Calculated properties

## Ir4Cu2Ga9 (space group P-4c2)
r²SCAN results
net magnetic moment μ: 0.0 μ_B/atom

## MnGaGe (space group No. 129)
r²SCAN results
modulus of rigidity: 44 GPa
E: 110 GPa

## Sc3N2H2 (space group R-3m)
r²SCAN results
volume: 10 Å^3/atom

## Ba5Sc2Nb14O23F2 (space group No. 139)
r2SCAN, for its lowest face results
γs: 0.32 J/m2
electron work function: 0.90 eV

## Cs2NaGaAs2 (space group No. 72)
HSE06+D3 results
volume: 29 Å^3/atom

## CaCoSi2(010) (space group No. 63), another termination, nonmagnetic calculation
r²SCAN results
surface energy per unit area: 1.2 J/m2

## Hf2TaTe2 (space group I4/mmm)
r2SCAN+rVV10 results
volume: 24 Å^3/atom

## MgIrSn (space group No. 70)
r²SCAN results
formation energy from the elements: -0.4 eV per atom

## Mg2Zr5O12 (space group P-1), (02-1) surface
r²SCAN results
surface energy per unit area: 1.1 J/m2

## NbPdBe7 (space group No. 166)
r2SCAN+rVV10 results
volume: 10 Å^3/atom

## In2Se3 (space group No. 14)
r2SCAN+rVV10 results
density: 5.87 g cm⁻³
decomposition energy (negative if stable): 5 meV atom⁻¹
cohesive energy of the solid: 3.35 eV per atom
experiment: In2Se3 (phase not stated): density = 5.67 g/cm³ (300 K), cohesive energy = 3.05 eV per atom (heats of formation)

## Ti3W2NiCu3 (space group No. 63)
r²SCAN results
calculated band gap Eg: 0.0 eV

## Fe3Co4Zn (space group R-3m)
r²SCAN results
bulk modulus B: 192 GPa

## chalcopyrite In0.5Al0.5As
r²SCAN results
volume: 25 Å^3/atom

## CaCd2P2 (space group No. 164)
HSE results
calculated band gap Eg: 1.6 eV
experiment: band gap = 1.58 eV (powder, photoluminescence)

## PbSeO3 (space group No. 11)
r2SCAN+rVV10 results
formation energy from the elements: -1.2 eV per atom
experiment: formation enthalpy = -127.3 kcal/mol (298 K)

## Zr9Ta7N24(0001) (space group No. 146)
r²SCAN results
surface energy per unit area: 1.4 J/m2

## Mg2HgTe3 (space group Cmc21), Sb on Te's site
the study of a defect (r2SCAN+rVV10, against HSE06's band edges, with one trapped carrier's self-interaction removed) results
ΔEf of the defect at midgap under optimal growth conditions for its formation: 1.06 eV

## Sr3MoO6 (space group No. 14)
r²SCAN results
bulk modulus B: 116 GPa

## Ta2Co3Si (space group No. 166)
r²SCAN results
density: 12.51 g cm⁻³
decomposition energy (negative if stable): 21 meV atom⁻¹
cohesive energy of the solid: 6.18 eV per atom
DOS at the Fermi level: 0.77 per eV per atom

## Y3MgN (space group No. 221)
r²SCAN results
formation energy from the elements: -0.8 eV per atom

## LiCu3AlSbO6 (space group No. 15)
r²SCAN results
formation energy from the elements: -1.7 eV per atom

## HgInP2 (space group No. 115)
r2SCAN+rVV10 results
bulk modulus B: 66 GPa

## Al2N3H3 (space group No. 36)
r²SCAN results
calculated band gap Eg: 4.1 eV